TaCo5Al4 [P4/mmm, No. 123], at 3 gigapascals; r²SCAN; volume per atom: 11.6 A^3/atom
Pb2SSe [R-3m]; LDA (remark: doubtful: it includes the strain energy of another functional's geometry); formation energy per atom: -0.54 eV/atom
C4H12F4O2Se2Pb2 [P-1, No. 2], at 4.5 gigapascals; rVV10; volume per atom: 10.0 A^3/atom
TiAuF6 [Fm-3m, No. 225]; PET-MAD-S 1.6 (machine-learned potential); lowest zone-center optical phonon frequency (negative if imaginary): -89.42 1/cm
Sr2RhCoN [P4/mmm, No. 123]; PBEsol; C33: 306.1 GPa; C44: 24.75 GPa; largest atomic spin magnetic moment: 1.651 μB; Hill-averaged Poisson ratio: 0.283; isotropic aggregate V_P: 4.590 km/s; aggregate shear-wave velocity V_S: 2.524 km/s
Sn3GeO8 [C222]; SevenNet-l3i5+D3(BJ) (machine-learned potential); G_VRH: 50.94 GPa; Hill-averaged Young's modulus: 136.8 GPa; Hill-averaged Poisson ratio: 0.343; isotropic aggregate V_P: 6.027 km/s; aggregate shear-wave velocity V_S: 2.946 km/s; Θ_D (elastic): 417.7 K
L10 FePt [P4/mmm]; PBEsol; net spin moment: 1.60 μB per atom [measured: net moment 1.7 μB/atom]
NbMo2O8 [C2/m]; MACE-MPA-0 (machine-learned potential); volume per atom: 16.6 A^3/atom